{"formula": "rutile-type ZrO2", "case": "(001) in-plane biaxial strain of +3.6%", "experiment": "unstrained ZrO2 (P21/c): volume 11.72 Å³/atom (diffraction)", "xc": "rigid-ion Morse (force field)", "mean atomic volume [Å3/atom]": 13}
{"formula": "Ta2Se3", "sg": "P21/m", "xc": "DFT-PBE", "mean atomic volume [Å3/atom]": 20}